cubic PbIr (Pm-3m, cubic) by r2SCAN => formation energy 0.61 eV per atom
tetragonal Ni₃Pt₂Co₃ (P4mm, tetragonal) by r2SCAN (remark: doubtful: it includes the strain energy of another functional's geometry) => formation energy -0.08 eV per atom
monoclinic CoFeB₂ (P2₁/m, monoclinic) by PBEsol => formation energy -0.45 eV per atom
rhombohedral GeGa₂Te₄ (R-3m, rhombohedral) by PBEsol => formation energy -0.06 eV per atom
trigonal AgRb₂I₃ (P-3m1, trigonal) by PBEsol => formation energy -1.14 eV per atom
trigonal HgCd₅Te₆ (P-3m1, trigonal) by MACE-MPA-0 (machine-learned potential) => formation energy -0.27 eV per atom
NaLiAl2O4 (C2221) by MACE-MPA-0 (machine-learned potential) => formation energy -2.78 eV per atom
cubic perovskite SnCsF₃ by SevenNet-l3i5 (machine-learned potential) => formation energy -2.52 eV per atom
Sn5Ge4Si (Cm) by r2SCAN => formation energy 0.07 eV per atom
HfZrN2 (Pmmn) by MACE-MPA-0 (machine-learned potential) => formation energy -1.75 eV per atom
ordered Sn₀.₂₅Ge₀.₇₅S₀.₅Se₀.₅, atomically thin sheet by PBEsol => formation energy -0.26 eV per atom
orthorhombic ordered CsAuBr₂.₅Cl₀.₅ (Fmm2, orthorhombic) by PBE+D3 => formation energy -1.22 eV per atom
BiAlO3 (R3m) by PBE => formation energy -2.04 eV per atom
tetragonal AlScLa₂O₆ (P4/mmm, tetragonal) by PBEsol => formation energy -3.41 eV per atom
tetragonal ordered Ba₀.₅Sr₀.₅O₂ (I422, tetragonal) by r2SCAN => formation energy -1.88 eV per atom
cubic Zn₈Co₅ (I-43m, cubic) by PET-OMat-S (machine-learned potential) => formation energy -0.01 eV per atom
TlRbH2 (P4/mmm) by vdW-DF-C09 => formation energy 0.05 eV per atom
tetragonal TaAlS₄ (I4₁md, tetragonal) by SevenNet-0 (machine-learned potential) => formation energy -0.85 eV per atom
RbGaTe2 (P63/mmc) by PBE (remark: doubtful: it includes the strain energy of another functional's geometry) => formation energy -0.46 eV per atom
orthorhombic PbRbCsBrI₅ (Imm2, orthorhombic) by PET-OMAD-S (machine-learned potential) => formation energy -1.00 eV per atom
SrAu2As2 (P4/nmm) by PBEsol => formation energy -0.53 eV per atom
monoclinic ordered GaAl₀.₅In₀.₅O₃ (Cm, monoclinic) by SevenNet-l3i5 (machine-learned potential) => formation energy -2.04 eV per atom
cubic Ag₃SbO₄ (P-43n, cubic) by PBEsol (remark: doubtful: it includes the strain energy of another functional's geometry) => formation energy -0.50 eV per atom
monoclinic VMnO₂S₂ (Pm, monoclinic) by PBEsol => formation energy -1.29 eV per atom
rhombohedral NbTaLiAgO₆ (R3, rhombohedral) by PBEsol => formation energy -2.33 eV per atom
NaTaO3 (Amm2) by PBE => formation energy -2.65 eV per atom; vs observed: NaTaO3 (orthorhombic perovskite, Pnma): formation enthalpy -2.856 eV/atom (powder, 298 K, oxide melt solution calorimetry with thermochemical cycle)
orthorhombic Al₈MoTi₃ (Imm2, orthorhombic) by PBEsol => formation energy -0.37 eV per atom
orthorhombic MoTaN₂ (Imm2, orthorhombic) by vdW-DF-cx => formation energy -0.99 eV per atom
monoclinic Ni₄Pt₂FeMn (C2/m, monoclinic) by PBE => formation energy -0.19 eV per atom
Ga3AlP2Sb2 (I212121) by PBE => formation energy -0.24 eV per atom
As2STe2 (R3m) by PET-OMAD-S+D3(BJ) (machine-learned potential) => formation energy -0.06 eV per atom
Ga2InSb3 (P3m1) by PET-MAD-S 1.6 (machine-learned potential) => formation energy -0.22 eV per atom